With WC, we obtain for B20 nickel monosilicide a mean density of states in a window of roughly ±0.2 eV centred on EF of 0.342 states/eV per atom. Calculations on CaCu5-type LaCo5 (P6/mmm) with LDA yield a mean density of states in a window of roughly ±0.2 eV centred on EF of 1.548 states/eV per atom, a spin polarization near the Fermi level of -80.38 % and a max. atomic spin moment ms of 1.481 μ_B. Measurements on it find an ordered moment of 1.6 μB (for Co, 293 K, time-of-flight neutron powder diffraction). With r2SCAN, we obtain for orthorhombic zinc monoantimonide (Pbca) (ε = +2% along [100], all other strain components zero) an average nearest-neighbour interatomic distance of 2.668 angstrom, a smallest first-neighbour distance of zinc of 2.664 angstrom and a longest center-to-vertex distance in the Zn coordination polyhedron of 2.908 angstrom. Calculations on palladium diarsenide (C2/c) (at the lattice parameters of PdP2) with PBEsol yield an average nearest-neighbour interatomic distance of 2.291 angstrom and a mean distance d_avg of the 4 nearest atoms from the As site of 2.319 angstrom. With PBE, we obtain for GaAlP2 (P3m1) (-0.5% strain applied along the [0001] axis) (remark: doubtful) an effective mass of electrons of 0.16 mₑ. With LDA, we obtain for a 2D form of W2Se3Te a hole eff. mass (directional harmonic avg.) of 0.402 mₑ. With PBEsol, we obtain for a 2D form of GaSbSe2Te (in-plane εxx = εyy = +1.5%) (remark: doubtful) an E_vac − E_VBM of 5.42 eV. With LDA, we obtain for Al2GaP2As (P3m1) ((10-10) biaxial strain, ε = +3%) a calculated Eg of 0.90 eV. With PET-OMAD-S+D3(BJ) (machine-learned potential), we obtain for InSbSe2Te (R3m) a bulk elastic modulus of 53 GPa. With LDA, we obtain for Ge5Si2C (P3m1) (-3% strain applied along the [11-20] axis) (remark: doubtful) a mean density of states in a window of roughly ±0.2 eV centred on EF of 0.084 states/eV per atom. Calculations on WMoN2 (P3m1) (-1.5% biaxial strain in the (0001) plane) with PET-OMat-S (machine-learned potential) yield a total energy per atom referenced to zero strain of 11.24 meV/atom and an average of the two in-plane principal stresses (tension taken as positive) of -12.02 GPa. Calculations on V4CN3 (Pm-3m) with PBE yield a Poisson's ratio (Voigt–Reuss–Hill average) of 0.269, a longitudinal sound velocity vl (polycrystalline) of 9.448 km s⁻¹, an aggregate shear-wave velocity VS of 5.311 km s⁻¹ and a θD from elastic constants of 852.4 K. With PBEsol, we obtain for In6Se7 (P21/m) (0.5 GPa) a cell parameter a of 9.375 angstrom, a b lattice parameter of 4.057 angstrom, a cell length c of 17.40 angstrom, a density of 6.338 g/cm^3, an average nearest-neighbour interatomic distance of 2.717 angstrom and a smallest first-neighbour distance of selenium of 2.653 angstrom. In the lab, In6Se7 (P21/m) shows a = 9.433, b = 4.068 Å (300 K, powder X-ray diffraction, on the paper's own axes). Calculations on B27 titanium monosilicide ((001) biaxial strain, ε = +1.2%) with r2SCAN yield a longest center-to-vertex distance in the Ti coordination polyhedron of 2.765 angstrom and a strain along the (001) plane normal of -0.587 %. With PBEsol, we obtain for MgCdTe2 (I-42d) a total (electronic + ionic) dielectric constant of 9.5. Calculations on YSiGeNbO8 (I-4m2) with r2SCAN yield a calculated smallest direct gap of 3.456 eV.